Within hybrid DFT (HSE06), alphaII-VO(PO4) is found to have a calculated E_gap of 3.65 eV.

Within DFT (r2SCAN), Rb2ZrO3 in #64 is found to have a calculated E_gap of 3.95 eV.

Within DD-r2SCANH with spin-orbit coupling, RbYZnTe3 in Cmcm is found to have a calculated E_gap of 2.33 eV.

Within DFT-PBE, YNiSn in Pnma is found to have a calculated E_gap of 0.00 eV.

seligmannite (PbCuAsS3) was studied in hybrid DFT (HSE06), where its calculated E_gap equals 1.68 eV. Experiment gives it a band gap of 1.31 eV (orthorhombic).

Within hybrid DFT (HSE06), RbK3Se4 in #5 is found to have a calculated E_gap of 2.52 eV.

Within r2SCAN+rVV10, ScCF in C2/m is found to have a calculated E_gap of 0.00 eV.

Within DFT (r2SCAN), La3Cr2N6 in #12 is found to have a calculated E_gap of 0.00 eV.

olivine-type LiScSiO4 was studied in GW (G0W0 from r2SCAN), where its calculated E_gap equals 8.12 eV.

Within r2SCAN+rVV10, Tl2C2O4 in #14 is found to have a calculated E_gap of 2.97 eV.

B2 LiMg in Pm-3m was studied in DFT (r2SCAN), where its calculated E_gap equals 0.00 eV.

BaLaBi in #139 was studied in DFT-PBE, where its calculated E_gap equals 0.00 eV.

Rb2Si3B2O10 in #9 was studied in hybrid DFT (HSE06), where its calculated E_gap equals 6.71 eV.

Within hybrid DFT (HSE06), Hg3TeO6 in #206 is found to have a calculated E_gap of 2.54 eV.

LaPdGe2 in Cmcm was studied in DFT (r2SCAN), where its calculated E_gap equals 0.00 eV.

Within hybrid DFT (HSE06), Pb2InI5 in #140 is found to have a calculated E_gap of 2.41 eV.

ScPS4 in P-1 was studied in r2SCAN+rVV10, where its calculated E_gap equals 1.99 eV.

Hf(HPO3)2 in #147 was studied in DD-r2SCANH with spin-orbit coupling, where its calculated E_gap equals 8.99 eV.

Within hybrid DFT (HSE06), vacancy-ordered double perovskite Cs2TeBr6 is found to have a calculated E_gap of 2.48 eV. Measurements on it find an optical gap of 2.2 eV (optical).

Within DFT (r2SCAN), UPb3 in Pm-3m is found to have a calculated E_gap of 0.00 eV. As measured, it has a band gap of 0 eV (a metal, no gap).

Ca2OsH6 in Fm-3m (start: r²SCAN) was studied in GW (G0W0 from r2SCAN), where its calculated E_gap equals 4.48 eV.

K2CuNbSe4 in Fddd was studied in hybrid DFT (HSE06), where its calculated E_gap equals 1.88 eV.

LiBe4AlN4 in #10 was studied in hybrid DFT (HSE06), where its calculated E_gap equals 5.58 eV.

Within DFT-PBE, L12 Zr3Al is found to have a calculated E_gap of 0.00 eV. As measured, it has a band gap of 0 eV (a metal, no gap).